{"compound": "C15 HfCo2", "system": "(100) face", "method": "r²SCAN", "work function [eV]": 3.82}
{"compound": "AgAlO2", "space_group": "Pna21", "expt.": "optical gap 2.8 eV (give or take 0.1, at an unstated temperature, by diffuse reflectance, on a powder)", "method": "HSE", "calculated least direct gap [eV]": 2.64, "calculated band gap with spin-orbit coupling [eV]": 2.35}
{"compound": "LaCu3Ga4O12", "space_group": "Im-3", "method": "r2SCAN+U", "density [g/cm³]": 6.69, "energy above competing phases [meV/atom]": 32}
{"compound": "Cd3Ga2As2Se2S", "space_group": "Imm2", "method": "r²SCAN", "shear modulus [GPa]": 25, "Young's modulus [GPa]": 66}
{"compound": "LiBiSe2", "space_group": "R-3m", "system": "(10-14) face", "method": "r2SCAN+rVV10", "ionization potential [eV]": 4.98}
{"compound": "Sn2Ge", "space_group": "Pnna", "method": "r²SCAN", "net magnetic moment [μB per atom]": 0.00}
{"compound": "willemite-type Zn2GeO4", "expt.": "band gap 4.68 eV", "method": "HSE", "calculated band gap [eV]": 4.07}
{"compound": "chalcopyrite InAlAs2", "space_group": "I-42d", "method": "r2SCANh", "static dielectric constant": 11.8}
{"compound": "Ag2Ti2VO6(PO4)", "space_group": "Pna21", "method": "r2SCAN+rVV10", "formation energy [eV per atom]": -2.40}
{"compound": "Hf2Sb3", "space_group": "P4/nmm", "system": "(001) face", "method": "r2SCAN+rVV10", "surface energy [J/m²]": 0.82}
{"compound": "CaW4C4", "space_group": "I4/m", "method": "GGA-PBEsol", "density [g/cm³]": 12.23, "energy above competing phases [meV/atom]": 110, "states at Fermi level [per eV per atom]": 0.45}
{"compound": "AuAlTe2", "space_group": "I-42d", "system": "temperature: 600, bands: hse06, carriers: holes, doping: 19", "method": "perturbation theory (r2SCAN)", "electronic permittivity, as AMSET was given it": 10.4}
{"compound": "Cs2RbGaOS2", "space_group": "P21/c", "method": "an optimally tuned hybrid with spin-orbit coupling", "calculated band gap [eV]": 4.94}
{"compound": "Na2NiSi11", "space_group": "P42/mmc", "method": "HSE", "volume [Å³ per atom]": 19.0}
{"compound": "V2O5", "space_group": "Cc", "method": "r2SCAN+U", "shear modulus [GPa]": 25, "Young's modulus [GPa]": 60}
{"compound": "LiCaMgFeO4", "space_group": "P21/m", "method": "r2SCAN+U+rVV10, an upper bound", "depth of the polar well [meV per atom]": 0.0, "barrier to reversing the polarisation [meV per atom]": 0.0}
{"compound": "La2Hf2O7 pyrochlore", "method": "Boltzmann equation in r2SCAN", "share of the lattice thermal conductivity that is tunnelling between modes at 300 K by the Boltzmann equation in r2SCAN [%]": 19.81, "ratio of the best direction's lattice thermal conductivity to the worst's at 300 K by the Boltzmann equation in r2SCAN": 1.00, "lattice thermal conductivity in its worst direction at 300 K by the Boltzmann equation in r2SCAN [W/(m K)]": 2.92, "mean width of the phonons, as a share of their frequency, at 300 K by the Boltzmann equation in r2SCAN [%]": 4.09, "mean lattice thermal conductivity at 300 K by the Boltzmann equation in r2SCAN [W/(m K)]": 2.92}
{"compound": "ZnGaF5", "space_group": "P-1", "system": "carriers: electrons", "method": "HSE06 with spin-orbit coupling where it matters, at 300 K", "density-of-states mass of the electrons in HSE06 [mₑ]": 0.48}
{"compound": "La3Mg2As2S2", "space_group": "R-3m", "method": "r2SCAN+rVV10", "formation energy [eV per atom]": -1.72}
{"compound": "LiGa3", "space_group": "P42/mnm", "method": "r²SCAN", "width of the hyperbolic range of photon energy [eV]": 0.00, "chroma C*": 1, "lightness L*": 92, "redness a*": 1, "yellowness b*": 1, "least plasma energy over polarisations [eV]": 6.52}
{"compound": "WCl3", "space_group": "P63/mcm", "method": "r2SCAN+U+rVV10", "volume [Å³ per atom]": 25.2}
{"compound": "AgCuSc2Te4", "space_group": "P3m1", "system": "temperature: 900, bands: hse06, carriers: electrons, doping: 19", "method": "AMSET without the carriers' screening of phonons (r2SCAN's bands fitted to HSE06's, with spin-orbit coupling)", "Seebeck coefficient with 10¹⁹ electrons per cm³ at 900 K by AMSET [μV/K]": -451, "peak power factor with electrons at 900 K by AMSET [μW/(cm K²)]": 35.1, "peak power factor with electrons at 900 K by AMSET along the best axis [μW/(cm K²)]": 52.4, "ratio of the best axis's peak power factor with electrons at 900 K by AMSET to the worst axis's at that doping": 78.3, "peak figure of merit with electrons at 900 K for an assumed lattice": 1.55}
{"compound": "PdB5P7O26", "space_group": "P2", "method": "r²SCAN", "volume [Å³ per atom]": 11.3}
{"compound": "Ag4PbNiO6", "space_group": "P312", "method": "r2SCAN+U", "shear modulus [GPa]": 27, "Young's modulus [GPa]": 77}